crystal, symmetry, case, expt., theory, remark, magnetic moment [μB per atom]
rock-salt cobalt(II) oxide, Fm-3m, -, -, r2SCAN+rVV10, not the ground state, 1.50
tetragonal FeIr3PtNi3, P-4m2, -, -, DFT-PBE, -, 0.42
triclinic FeC2N2S2, P-1, ε_biax = -0.8% in the (001) plane, -, rVV10, -, 0.00
Hf4ZrCoBi9, P4/n, -, -, DFT-PBE, -, 0.00
cubic BaFeO3, Pm-3m, moments aligned ferromagnetically, "BaFeO3 (cubic perovskite, Pm-3m): saturation moment per atom 0.7 μB (powder, in a saturating field, magnetisation)", BLYP, -, 0.74
L10 iron platinum, P4/mmm, "+1.5% biaxial strain parallel to (001), zero out-of-plane strain", unstrained FePt (P4/mmm): net moment 1.7 μB/atom, DFT-PBEsol, -, 1.64
MgCd2MnS4, Pm, +5.4% shear strain between [100] and [001], -, hybrid DFT (HSE06), -, 0.62
tetrataenite (NiFe), -, -, "Fe0.5Ni0.5 (alloy, Fm-3m): saturation moment per atom 1.69 μB (experimental value quoted from Swartzendruber et al.)", revPBE, -, 1.65
CrFeCN, P3m1, -, -, DFT (r2SCAN), -, 1.07
orthorhombic Sr2Mn2Pb, Pbam, -, -, DFT-PBE, -, 0.00
V3Al2C, P4132, -, -, DFT-PBE, -, 0.00
cubic Co (cobalt), Fm-3m, -, "saturation moment per atom 1.7 μB (fcc, bulk phase value)", DFT-PBEsol, -, 1.64
Rb2MnF6, Fm-3m, "+1.6% biaxial strain in the (111) plane, other dimensions held", -, DFT-PBEsol, -, 0.33
monoclinic Ba2Mn3O5, C2/m, -, -, DFT (r2SCAN), -, 0.00
LaVO3, Pnma, +1% biaxial strain in the (001) plane, -, DFT (LDA), -, 0.40
L12 MnNi3, Pm-3m, "-2.25% biaxial strain in the (001) plane, other dimensions held", "unstrained MnNi3 (Cu3Au type, Pm-3m): saturation moment per atom 1.1 μB (0 K, ordered)", DFT-PBE, -, 1.19
beta-Fe2PO5, I41/amd, at 10 GPa, -, LAK, -, 0.00
NaCrO2, C2/m, -, -, revTPSS, -, 0.00
rhombohedral ScTiBiAlO6, R3, "+1.6% biaxial strain parallel to (0001), zero out-of-plane strain", -, DFT-PBEsol, -, 0.06
tetragonal Mn3PtN, P-4m2, -, -, rSCAN, -, 0.00
monoclinic Fe3NiB4, Cm, +1% [100] uniaxial strain, -, DFT-PBEsol, -, 0.23
L12 CoPd3, -, -, "CoPd3 (alloy, Fm-3m): saturation moment per atom 0.85 μB (magnetic induction)", DFT-PBE, -, 0.80
tetragonal KFe2As2, I4/mmm, +1% [100] uniaxial strain, -, DFT (r2SCAN), -, 0.45
hexagonal Mn3Co3AsP2, P-6, -, -, DFT-PBEsol, -, 1.01